Pb2SiS6 [Ibam]
functional: G₀W₀@r2SCAN
calculated band gap by G0W0: 1.88 eV

Sr3CaHf4O12 [Pm]
functional: HSE06 hybrid DFT
calculated least direct gap: 5.91 eV

LuGaO$_{3}$ [P6$_{3}$cm], ion: Cu, by: interstitial, directions: 1
functional: a search for hops corrected in HSE06 (with a learned potential, which alone relaxed some or all structures)
migration barrier for interstitial Cu along the easiest path, by HSE06: 0.476 eV

KRe$_{2}$O$_{4}$F$_{7}$ [P2/c]
functional: G0W0 with the Bethe-Salpeter equation (from r2SCAN)
calculated optical gap by G0W0 and the Bethe-Salpeter equation: 3.33 eV
energy of the lowest direct exciton by G0W0 and the Bethe-Salpeter equation: 3.33 eV
calculated binding energy of the exciton that the optical gap counts: 3.21 eV

Cu3AlSe4 [I-42m]
functional: r2SCAN meta-GGA
density: 5.29 g/cm³
energy above competing phases: 2 meV/atom
cohesive energy: 3.66 eV/atom
states at Fermi level: 0.75 per eV per atom

Ca$_{7}$Zr$_{4}$NbO$_{16}$ [Cm]
functional: r2SCAN meta-GGA
remark: the magnetic order is undecided
largest atomic moment: 1.27 μB
magnetisation: 0.00 T
lead of parallel spins over the best other order: -15 meV per magnetic atom

B82-Zr2Al [P63/mmc], (21-30) surface
functional: r2SCAN+rVV10
work function: 3.92 eV

PbLa$_{2}$S$_{4}$ [I$\bar{4}$2d], (100) facet
functional: r2SCAN+rVV10
remark: may be polar
surface energy: 0.92 J/m²

LiAg17In9Al9O36 [P3m1]
functional: r2SCANh
volume: 12.7 Å³ per atom

NaBiGeTe$_{3}$ [P3m1], neutral missing Te atom (V$_{Te}$), at the Te-rich extreme
functional: r2SCAN+rVV10
formation energy: 1.87 eV

Ta3SnC [Cmcm]
functional: r2SCAN meta-GGA
formation energy: -0.31 eV per atom

NpRhGa$_{5}$ [P4/mmm]
functional: r2SCAN meta-GGA
largest atomic moment: 3.47 μB
magnetisation: 0.00 T
size of the spin polarisation at Fermi level: 0.00 %
lead of parallel spins over the best other order: -71 meV per magnetic atom
measured: ordered moment = 0.6 μB (single crystal, for Np, along [110], just below the first-order transition TN2, neutron diffraction)

Mn$_{2}$Fe$_{3}$Ga$_{3}$ [Cm]
functional: r2SCAN meta-GGA
volume: 13.2 Å³ per atom

Na$_{2}$Hf(OH)$_{6}$ [R$\bar{3}$]
functional: r2SCAN+rVV10
magnetic moment: 0.00 μB per atom

K$_{2}$Ag$_{2}$GeSe$_{4}$ [Fddd]
functional: r2SCAN+rVV10
volume: 27.2 Å³ per atom

LiPd$_{2}$Sn [Fm$\bar{3}$m]
functional: r2SCAN meta-GGA
density: 9.02 g/cm³
energy above competing phases: -51 meV/atom
cohesive energy: 3.90 eV/atom
states at Fermi level: 0.37 per eV per atom

sylvanite AgAuTe$_{4}$
functional: r2SCAN+rVV10
volume: 28.4 Å³ per atom
measured: volume = 27.81 Å³/atom (diffraction)

CeNiPb [F$\bar{4}$3m], (310) facet, non-spin-polarized
functional: r2SCAN meta-GGA
surface energy: 1.23 J/m²

La$_{3}$GaC [Pm$\bar{3}$m], (210) facet
functional: r2SCAN meta-GGA
work function: 2.50 eV

RbAg$_{3}$Al$_{2}$ [P6/mmm]
functional: r2SCAN meta-GGA
magnetic moment: 0.00 μB per atom

CaSc$_{2}$Se$_{4}$ [Fd$\bar{3}$m]
functional: r2SCAN+rVV10
calculated band gap: 1.97 eV

RuIn15Sb8P8 [C2]
functional: r2SCAN+rVV10
bulk modulus: 58 GPa

gamma-Nb$_{4}$N$_{3}$ [I4/mmm], (100) facet
functional: RPBE
adsorption energy of O by RPBE: -1.282 eV

RaY₂O₂ [I4/mmm]
functional: r2SCAN+rVV10
formation energy: -2.50 eV per atom

Rh$_{3}$Se$_{8}$ [R$\bar{3}$]
functional: r2SCAN meta-GGA
magnetic moment: 0.00 μB per atom

Ti2Sn3O10 [P-421m]
functional: r2SCAN+rVV10
density: 5.97 g/cm³
energy above competing phases: 21 meV/atom
cohesive energy: 5.75 eV/atom

Cd$_{2}$Ge$_{2}$As$_{3}$P [C2], Bi-on-Cd substitution (Bi$_{Cd}$)
functional: a hydrogen-like model (on r2SCAN+rVV10's band mass)
remark: a hydrogen-like estimate
defect's donor level by HSE06, below the conduction-band bottom: 0.00 eV

Ag$_{16}$Hg$_{7}$PdGe$_{8}$S$_{32}$ [P1]
functional: r2SCANh
remark: the magnetic order is undecided
magnetic moment: 0.03 μB per atom

K2UO4 [I4/mmm]
functional: HSE06 hybrid DFT
formation energy: -2.79 eV per atom
measured: formation enthalpy = -1920 kJ/mol (298.15 K, solution calorimetry)

Mn6Rh5Ga [Cmmm]
functional: r2SCAN meta-GGA
volume: 13.8 Å³ per atom

MnPd6Bi [P4/mmm]
functional: r2SCAN+rVV10
surface energy of the lowest termination of the easiest face: 1.02 J/m²

Zr$_{2}$AgCd [P4/mmm]
functional: r2SCAN meta-GGA
magnetic moment: 0.00 μB per atom